AlB2-type chromium diboride
functional: r2SCAN0
B_0: 230 GPa
expt.: bulk modulus 228 GPa

NaCl-type ytterbium(II) selenide
functional: PBEsol, Reuss's bound at 300 K, on the crystal relaxed again in that
B_0: 56 GPa
expt.: bulk modulus 61 GPa

chalcopyrite cadmium germanium diarsenide
functional: HSE06+D3
B_0: 70 GPa
expt.: bulk modulus 69.7 GPa

NbSe3 in P21/m
functional: OFR2
B_0: 38 GPa